Calculations on Bi4P4Te3S3 (P2/m) with GGA-PBEsol yield a density of 6.909 g/cc, a ⟨dNN⟩ of 2.559 Å, a length of lattice vector a of 6.393 Å, a cell length b of 4.126 Å, a length of lattice vector c of 13.43 Å and a lattice parameter β (conventional cell) of 102.5 deg.
With GGA-PBEsol, we obtain for hexagonal SnO2 (#180) a density of 3.680 g/cc, a ⟨dNN⟩ of 1.934 Å, a length of lattice vector a of 5.980 Å, a length of lattice vector c of 6.588 Å and a mean separation ⟨d⟩ between tin and its 4 closest neighbors of 1.934 Å. When SnO2 (phase not stated) is measured, the density is 6.95 g/cm³ (tetragonal).
Calculations on tetragonal CaAu2O4 (#88) with GGA-PBEsol yield a density of 9.210 g/cc, a ⟨dNN⟩ of 2.064 Å, a length of lattice vector a of 5.983 Å, a length of lattice vector c of 10.04 Å and a mean separation ⟨d⟩ between calcium and its 8 closest neighbors of 2.488 Å. Measurements on it find a = 5.987, c = 10.043 Å (diffraction).
Calculations on tetragonal ordered Ba2.5Ca0.5NSb (#139) with GGA-PBE yield a density of 5.186 g/cc, a ⟨dNN⟩ of 2.882 Å, a length of lattice vector a of 7.827 Å, a length of lattice vector c of 10.43 Å, a mean separation ⟨d⟩ between calcium and its 2 closest neighbors of 2.455 Å and a mean separation ⟨d⟩ between barium and its 2 closest neighbors of 2.770 Å.
With GGA-PBE, we obtain for orthorhombic K4BiSbO5 (#38) a density of 3.727 g/cc, a ⟨dNN⟩ of 2.292 Å, a length of lattice vector a of 6.509 Å, a cell length b of 4.120 Å, a length of lattice vector c of 18.85 Å and a mean separation ⟨d⟩ between antimony and its 2 closest neighbors of 1.931 Å.
Calculations on monoclinic BiSb3SSe5 (#8) with PBE+D3(BJ) yield a density of 6.321 g/cc, a ⟨dNN⟩ of 2.658 Å, a length of lattice vector a of 14.43 Å, a cell length b of 3.955 Å, a length of lattice vector c of 9.247 Å and a lattice parameter β (conventional cell) of 94.67 deg.
With r²SCAN, we obtain for In3GaAlP2As3 (Cm) a density of 4.852 g/cc, a ⟨dNN⟩ of 2.473 Å, a length of lattice vector a of 21.54 Å, a cell length b of 4.124 Å, a length of lattice vector c of 5.826 Å and a lattice parameter β (conventional cell) of 105.7 deg.
With GGA-PBEsol, we obtain for Zn4Se3S (P-43m) a density of 5.101 g/cc, a ⟨dNN⟩ of 2.379 Å, a length of lattice vector a of 5.569 Å, a mean separation ⟨d⟩ between selenium and its 4 closest neighbors of 2.434 Å and a mean separation ⟨d⟩ between sulfur and its 4 closest neighbors of 2.346 Å.
With GGA-PBE, we obtain for monoclinic ordered In0.25Al0.5Ga0.25P (#8) a density of 3.397 g/cc, a ⟨dNN⟩ of 2.403 Å, a length of lattice vector a of 14.71 Å, a cell length b of 3.962 Å, a length of lattice vector c of 6.858 Å and a lattice parameter β (conventional cell) of 117.5 deg.
With GGA-PBE, we obtain for SiGeO4 (P63) a density of 2.662 g/cc, a ⟨dNN⟩ of 1.656 Å, a length of lattice vector a of 5.133 Å, a length of lattice vector c of 9.005 Å and a mean separation ⟨d⟩ between silicon and its 4 closest neighbors of 1.640 Å.
Calculations on monoclinic ordered Sn0.6Si0.1Ge0.3 (#6) with r²SCAN yield a density of 5.339 g/cc, a ⟨dNN⟩ of 2.616 Å, a length of lattice vector a of 7.576 Å, a cell length b of 4.403 Å, a length of lattice vector c of 18.04 Å and a lattice parameter β (conventional cell) of 97.84 deg.
Calculations on monoclinic In2Ga3AlSb6 (#8) with r²SCAN yield a density of 5.345 g/cc, a ⟨dNN⟩ of 2.686 Å, a length of lattice vector a of 23.00 Å, a cell length b of 4.426 Å, a length of lattice vector c of 7.300 Å and a lattice parameter β (conventional cell) of 90.02 deg.
With r²SCAN, we obtain for monoclinic Rb12IClBr10 (#12) a density of 3.871 g/cc, a ⟨dNN⟩ of 3.533 Å, a length of lattice vector a of 18.54 Å, a cell length b of 8.285 Å, a length of lattice vector c of 11.69 Å and a lattice parameter β (conventional cell) of 108.4 deg.
Calculations on monoclinic In4Al2P3As3 (#8) with GGA-PBE yield a density of 4.441 g/cc, a ⟨dNN⟩ of 2.502 Å, a length of lattice vector a of 21.77 Å, a cell length b of 4.183 Å, a length of lattice vector c of 7.234 Å and a lattice parameter β (conventional cell) of 109.4 deg.
Calculations on Nb3WS4Se4 (Cm) with PBE+D3(BJ) yield a density of 6.386 g/cc, a ⟨dNN⟩ of 2.486 Å, a length of lattice vector a of 25.22 Å, a cell length b of 3.326 Å, a length of lattice vector c of 5.765 Å and a lattice parameter β (conventional cell) of 102.7 deg.
With GGA-PBEsol, we obtain for triclinic TiSn2GeO8 (#2) a density of 6.097 g/cc, a ⟨dNN⟩ of 1.939 Å, a length of lattice vector a of 4.676 Å, a cell length b of 5.527 Å, a length of lattice vector c of 5.545 Å and a mean separation ⟨d⟩ between tin and its 6 closest neighbors of 2.061 Å.